First-principles data

Q: What does DD-r2SCANH with spin-orbit coupling give for LaNaSe2 in C2/m?
A: The theoretical Eg is 2.99 eV.

Q: What does HSE give for powellite (calcium molybdenum oxide)?
A: The theoretical Eg is 4.88 eV.
In the lab, it shows a band gap of 3.87 eV (powder, optical band gap).

Q: What does HSE give for U4V2O29Se4 in P-1?
A: The theoretical Eg is 3.78 eV.

Q: What does r²SCAN give for Hf4ZnC3Te in P21/m?
A: The theoretical Eg is 0.00 eV.

Task: estimate the HSE result for In2Mg3Cl8 in P63mc.
Answer: theoretical Eg 4.26 eV

Q: What does HSE give for RuLi4H6 in P4/mnc?
A: The theoretical Eg is 3.97 eV.

Q: What does HSE give for MgBe2F6 in C2/c?
A: The theoretical Eg is 9.76 eV.

Q: What does r²SCAN give for Hg7CuTa24Ti8 in P4mm?
A: The theoretical Eg is 0.00 eV.

Task: estimate the HSE result for ZrHfBa2O6 in Fm-3m.
Answer: theoretical Eg 4.91 eV

Task: estimate the r²SCAN result for TcIn31O32 in P4mm.
Answer: theoretical Eg 0.12 eV

Task: estimate the HSE result for CdLi2GeO4 in I-42m.
Answer: theoretical Eg 3.92 eV

Q: What does HSE give for Na17Li3H2(CH3)2(CN2)8 in P1?
A: The theoretical Eg is 4.93 eV.

Q: What does r²SCAN give for Ca2MoTeO8 in P2?
A: The theoretical Eg is 2.59 eV.

Task: estimate the HSE result for potassium tetraoxoruthenate(VII) in I41/a.
Answer: theoretical Eg 1.59 eV

Task: estimate the B3LYP result for AlZn7Cu16PrGe7S32 in Cm (remark: 4f levels left out).
Answer: theoretical Eg 1.64 eV

Task: estimate the r2SCAN+U result for BiLaO3 in C2/m.
Answer: theoretical Eg 0.73 eV